Computed values

At the DFT (r2SCAN) level, Si4 Th2 Zr3 [P21/c] shows a V/N of 21.1 Å^3/atom.
At the hybrid DFT (HSE06) level, Hg1 Na4 O3 [C2/c] shows a V/N of 16.1 Å^3/atom.
According to r2SCAN+rVV10, In1 N2 Y3 [P63/mmc] has a V/N of 18.8 Å^3/atom.
According to r2SCAN+rVV10, Br2 Cl1 N1 Pr2 [Ibam] has a V/N of 25.1 Å^3/atom.
At the DFT (r2SCAN) level, La3Cu2 [I4/mmm] shows a V/N of 27.0 Å^3/atom.
At the DFT (r2SCAN) level, Co1 Ge8 Ni7 [P-1] shows a V/N of 13.2 Å^3/atom.
According to DFT (r2SCAN), Al1 Ir3 U2 [R-3m] has a V/N of 17.5 Å^3/atom.
At the DFT (r2SCAN) level, In1 Sb1 Se1 [Pbam] shows a V/N of 31.9 Å^3/atom.
According to DFT (r2SCAN), ZrCoZn [Cmcm] has a V/N of 15.2 Å^3/atom.
At the r2SCAN+rVV10 level, Y5SnTe5 [C2/m] shows a V/N of 31.6 Å^3/atom.
According to r2SCAN+rVV10, thallium calcium bromide [Cmcm] has a V/N of 31.8 Å^3/atom.
According to DFT (LDA), L12 Pd3Sn [Pm-3m] has a V/N of 15.3 Å^3/atom. Measurements on it find a volume of 15.71 Å³/atom (diffraction).
At the DFT (r2SCAN) level, Ga1 Mn2 V1 [Fm-3m] shows a V/N of 13.8 Å^3/atom. In experiments on it, the volume is 14.15 Å³/atom (diffraction).
At the DFT (r2SCAN) level, Ba3 Bi2 O9 Ru1 [P-1] shows a V/N of 15.7 Å^3/atom.
According to r2SCAN+rVV10, defect chalcopyrite CdIn2Se4 [I-4] has a V/N of 28.6 Å^3/atom.
According to DFT (r2SCAN), Ti5 V1 [Amm2] (spin polarisation off) has a V/N of 16.6 Å^3/atom.